- CdTe (space group Cmc21): GGA-PBEsol polycrystalline shear modulus in the Voigt-Reuss-Hill approximation 13.59 GPa, polycrystalline Young's modulus (Hill) 36.75 GPa, frequency of the highest optical mode at Γ in the computed cell 148.1 cm⁻¹, Poisson's ratio from the Hill-averaged bulk and shear moduli 0.352, polycrystalline longitudinal sound velocity 3.199 km/s, polycrystalline shear wave velocity 1.528 km/s [experimental value: CdTe (F-43m): shear modulus = 13.9 GPa (polycrystal); CdTe (cubic, F-43m): Young's modulus = 36.52 GPa; CdTe (zincblende, F-43m): Poisson's ratio = 0.41, longitudinal speed of sound = 3.4 km/s (300 K), transverse speed of sound = 1.7 km/s (300 K)]
- BaFe2P2 (space group I4/mmm): GGA-PBEsol density 6.007 g/cm^3, average nearest-neighbor distance ⟨d<sub>NN</sub>⟩ 2.402 angstrom, a-axis length 3.774 angstrom, c lattice constant 12.07 angstrom, average of the 4 shortest interatomic distances from the Fe site 2.179 angstrom [experimental value: a = 3.84, c = 12.442 Å]